Task: estimate the PBEsol result for CaMg3Se4 (Cm).
Answer: volume 28.0 Å³/atom

Q: What does r2SCAN give for CoNi2Fe3 (C2/m) (remark: doubtful: it relaxed to a cell whose proportions differ from the given one's by over 8%)?
A: The volume is 11.3 Å³/atom.

Task: estimate the vdW-DF2 result for Au5GaSb (P4/mmm).
Answer: volume 22.5 Å³/atom

Task: estimate the r2SCAN-L result for alpha′-Ag3In (Pm-3m).
Answer: volume 18.8 Å³/atom
When it is measured, the volume is 17.79 Å³/atom (diffraction).